Calculated properties

crystal  symmetry  system  method  remark  result  observed
monoclinic V-Al compound V5Al  #12  -  PBEsol  -  elastic Debye temperature 414.1 K  -
tetragonal strontium lead oxide (SrPbO3)  #140  -  r²SCAN  -  volume 14.8 Å³/atom  SrPbO3 (Pnma): volume = 14.54 Å³/atom (diffraction)
YAgSi  P63/mmc  -  PBEsol  -  lowest optical phonon at the zone centre (negative if imaginary) -109.9 cm⁻¹  -
trigonal magnesium manganese fluoride (MgMnF6)  #149  -  DD-RSH-CAM  -  magnetic moment 0.38 μB/atom  -
Sr4Au3Sb  I4/mmm  -  HSE12s  -  theoretical band gap 0.00 eV  -
TiWCu2Rh2  Imm2  -  r²SCAN  -  formation energy -0.01 eV/atom  -
tetragonal gold tin antimonide (AuSnSb)  #93  -  revTPSS  doubtful: it includes the strain energy of another functional's geometry  formation energy -0.03 eV/atom  -
triclinic C24H10F24N10Rh2  #2  at 0.5 GPa  HSE06+D3(BJ)  doubtful: the cell isn't fully relaxed  lowest optical phonon at the zone centre (negative if imaginary) 22.22 cm⁻¹  -